formula  space group  case  method  remark  result  observed
Pb<sub>2</sub>AsNbO<sub>6</sub>  Pmm2, no. 25  -  HSE06  -  theoretical VBM–CBM gap 0.40 eV  -
BaCCd₂Se  P3m1, no. 156  +2% biaxial strain in the (0001) plane  PBE  -  cell length a 4.361 Å; unit cell dimension c 7.594 Å; density 6.015 g/cm3; ⟨d<sub>NN</sub>⟩ 2.614 Å; minimum first-shell coordination distance d<sub>min</sub> of Se 2.872 Å; longest center-to-vertex distance in the Se coordination polyhedron 2.872 Å  -
MoTe<sub>4</sub>Br  -  nanosheet, in-plane uniaxial ε = +2%, ⊥ shortest lattice translation  PBE  -  theoretical smallest direct gap 1.118 eV  -
Mg6WTeO12  R-3  -  PBEsol  -  theoretical smallest direct gap 3.474 eV  -
CuNa<sub>2</sub>F<sub>4</sub>  P2<sub>1</sub>/c, no. 14  (100) in-plane biaxial strain of -0.75%  PBEsol  -  maximum site-projected spin moment 0.694 μB; E<sub>strained</sub> − E<sub>unstrained</sub> 0.716 meV atom⁻¹; average in-plane normal stress (+ tensile, − compressive) -0.674 GPa  -
CuAg<sub>5</sub>Sb<sub>2</sub>  Pmm2, no. 25  -  LDA  doubtful: it includes the strain energy of another functional's geometry  E<sub>f</sub> 0.13 eV/atom  -
ordered Sc<sub>0.25</sub>In<sub>0.25</sub>Al<sub>0.5</sub>N  P3m1, no. 156  -  PET-MAD-S 1.6 (machine-learned potential)  -  bulk elastic modulus 172 GPa  -
SnNiCoSi  P4mm, no. 99  -1.5% (001) biaxial strain, out-of-plane dimension fixed  LDA  doubtful  near-Fermi-level density of states (DOS, window half-width ≈ 0.2 eV) 0.510 states/eV per atom  -
Fe<sub>16</sub>Pr<sub>6</sub>Ge<sub>7</sub>  Fm-3m, no. 225  -  PBE  -  volume 16.5 Å3/atom  -
Pb<sub>2</sub>SiSe<sub>4</sub>  P2<sub>1</sub>/c, no. 14  +2% uniaxial strain parallel to [001]  PBE  -  E<sub>strained</sub> − E<sub>unstrained</sub> 0.587 meV atom⁻¹; σ (uniaxial, tension positive) 0.329 GPa  -
fluorite-type CoSi<sub>2</sub>  Fm-3m, no. 225  -  PBEsol  -  volume 12.5 Å3/atom  volume 12.87 Å³/atom (diffraction)
PbCu<sub>2</sub>O<sub>2</sub>  C2/c, no. 15  (010) in-plane biaxial strain of -0.75%  HSE06  -  theoretical VBM–CBM gap 1.64 eV  unstrained PbCu2O2 (C2/c): band gap 1.7 eV (powder, optical measurement)
NiGe2  P-3m1  -  MACE-MPA-0 (machine-learned potential)  -  volume 15.7 Å3/atom  -
bridgmanite (MgSiO<sub>3</sub>)  Pnma, no. 62  -  PBE  -  E<sub>f</sub> -2.62 eV/atom  formation enthalpy -1457 kJ/mol (Mg-perovskite, 298 K)
GeSiN2O  Cc  +3% biaxial strain in the (010) plane, other dimensions held  LDA  -  conduction-band effective mass 0.44 m_0  -
MoReSe4  P-6m2  -  LDA  -  near-Fermi-level density of states (DOS, window half-width ≈ 0.2 eV) 0.587 states/eV per atom  -